Computed values

Ca$_2$Rh$_3$Sb (R-3m); DFT (r2SCAN); volume per atom 19.0 A^3/atom
Zr$_2$Ga$_3$ (Fdd2); r2SCAN+rVV10; volume per atom 17.8 A^3/atom; vs lab value: volume = 17.85 Å³/atom (diffraction)